Mo4Nb2Si5 [Ibam, no. 72] was studied in r2SCAN meta-GGA, where its ρλ figure of merit along the worst transport axis equals 35.5 ×10⁻¹⁶ Ω m². Within r2SCAN+rVV10, AlF5In2 [C2/c, no. 15] is found to have a C11 of 27.8 GPa, a C12 of 18.5 GPa, a C13 of 16.3 GPa, a C22 of 43.1 GPa, a C23 of 9.3 GPa and a C33 of 95.7 GPa. Within r2SCAN+rVV10, In2Se4Sn [P-42m, no. 111] is found to have an in-plane (ab) electron effective mass of 0.47 m₀ and an effective electron mass in the c direction of 0.30 m₀. Within r2SCAN meta-GGA, Cu2Sc [I4/mmm, no. 139] (remark: metallic, and in good metals electrons carry most of the heat) is found to have a κ_e (Wiedemann–Franz, 300 K) of 58 W/m·K, a ratio of bulk modulus to shear modulus of 2.40, a longitudinal wave speed c_L of 5.22 km/s, a transverse sound velocity of 2.70 km/s, an average sound speed v_avg of 3.02 km/s, a T_Debye of 366 K and a minimal lattice thermal conductivity (k_min) of 0.98 W/m·K. BRh3Tm [Pm-3m, no. 221] was studied in r2SCAN meta-GGA, where its Rh local moment (4f moments not included) equals 0.16 μB. Within r2SCAN meta-GGA, HfNiZr2 [Cmcm, no. 63] is found to have a N(E_F) with SOC of 1.08 per eV per atom and a spin-orbit-corrected cohesive energy E_coh of 5.67 eV atom⁻¹. Within r2SCAN+rVV10, Rb3U3ZrS8 [R-3m] is found to have a net spin moment of 0.60 Bohr magnetons per atom. Within r2SCAN+rVV10, TcH3C2O2Cl2 [P-1] is found to have a C24 of 2.6 GPa, a C25 of 1.4 GPa, a C26 of 0.9 GPa, a C34 of 4.6 GPa, a C35 of 2.4 GPa and a C36 of 2.2 GPa. Within r2SCAN shifted to the HSE06 gap, BNaO5U [Pbcm, no. 57] is found to have a n(0) of 1.83, an electronic part of the relative permittivity (ε_el) of 3.33, a real part of the complex refractive index at 589 nm of 1.87, a birefringence in the long-wavelength limit of 0.044, a 589 nm birefringence of 0.050 and an Abbe coefficient of 26. Within r2SCAN meta-GGA, Ag2BiSn2 [P4/mbm, no. 127] is found to have a silver 4d occupation number per atom of 9.8, a normalized first moment of the occupied Ag 4d projected density of states about E_F of -5.22 eV, a tin 5s occupation number per atom of 1.8, a normalized first moment of the occupied Sn 5s projected density of states about E_F of -6.81 eV, a tin 5p occupation number per atom of 2.6 and a normalized first moment of the occupied Sn 5p projected density of states about E_F of -3.22 eV. Within r2SCAN meta-GGA, Al2NbV [P4/mmm, no. 123] is found to have an average volume per atom of 15.6 Å³ per atom. C6H6N2O [P21/c, no. 14] was studied in r2SCAN+rVV10, where its average volume per atom equals 9.2 Å³ per atom. Experimentally, it has a volume of 10.04 Å³/atom (300 K, diffraction).